Compound & Symmetry & Method & Result & experiment \\
\hline
VMoPt4 & P4/mmm & DFT (r2SCAN) & resistivity times mean free path along worst axis 33.0 ×10⁻¹⁶ Ω m² & - \\
Hf3Zr3Al2 & R32 & DFT (r2SCAN) & nearest neighbours (Hf–Zr) 2.75 Å; nearest neighbours (Hf–Al) 3.07 Å & - \\
lithium hexatitanate (Li2Ti6O13) & No. 12 & DFT (r2SCAN) & calculated band gap 3.43 eV & band gap = 3.52 eV (powder) \\
SrAgGa2Al & I-4m2 & DFT (r2SCAN) & shear modulus 38.7 GPa; Young's modulus 96.5 GPa; Poisson ratio 0.25; density 5.68 g/cm³; hydrostatic bulk modulus 63.4 GPa; universal anisotropy index 0.20 & - \\
Th2SrSe5 & No. 14 & r2SCAN+rVV10 & calculated band gap 1.73 eV & - \\
Mg7Ba3Ge4 & No. 12 & DFT (r2SCAN) & states at the Fermi level per eV per atom of its element (Ba 5d) 0.45; states at the Fermi level per eV per atom of its element (Ge 4s) 0.020; states at the Fermi level per eV per atom of its element (Ge 4p) 0.38 & - \\
Zn3Pd5 & No. 65 & DFT (r2SCAN) & bulk modulus 163 GPa & - \\
AlInLa3 & No. 63 & DFT (r2SCAN) & nearest neighbours (La–Al) 3.32 Å; nearest neighbours (La–In) 3.33 Å & - \\